{"formula": "Ba2BiNbO6", "sg": "P4/mmm", "case": "at 1.5 GPa", "xc": "PBE", "calculated E_gap [eV]": 0.00, "expt.": "Ba2BiNbO6 (double perovskite, R-3): band gap = 2.8 eV (film, 300 K, UV-vis-NIR absorption)"}
{"formula": "Sc4InN5", "sg": "C2/m", "xc": "PBEsol", "calculated E_gap [eV]": 0.69}
{"formula": "AlNbO4", "sg": "P-4m2", "case": "at 20 GPa", "xc": "PBE", "calculated E_gap [eV]": 2.36}
{"formula": "TaVO₅", "sg": "Pmm2", "xc": "HSE06", "calculated E_gap [eV]": 2.18}
{"formula": "BiNbO₄", "sg": "Cmmm", "case": "under an applied pressure of 16 GPa", "xc": "HSE03", "calculated E_gap [eV]": 1.76, "expt.": "BiNbO4 (phase not stated) at ambient pressure: band gap = 2.6 eV"}
{"formula": "InY₃Al₂N₆", "sg": "P3m1", "xc": "PBEsol", "calculated E_gap [eV]": 1.21}
{"formula": "Ga4N3F3", "sg": "C2", "xc": "HSE06@PBE", "calculated E_gap [eV]": 2.27}
{"formula": "2H-GaP", "xc": "GW (G0W0 from LDA)", "calculated E_gap [eV]": 2.10, "expt.": "GaP (P63mc): band gap = 2.19 eV (nanostructure, film, 10 K, photoluminescence excitation)"}